DFT results

* Pb<sub>3</sub>SO<sub>6</sub> (space group Cmcm): r2SCAN+rVV10 mean atomic volume 17.3 Å³ per atom [observed: Pb3SO6 (P21/m): volume = 16.23 Å³/atom (diffraction)]
* GaB3N2P2 (space group Pmm2): GFN1-xTB (tight binding) (remark: doubtful: it relaxed to a cell whose proportions differ from the given one's by over 8%) lowest Γ-point phonon frequency excluding acoustic modes (imaginary reported as negative) -225.8 cm^-1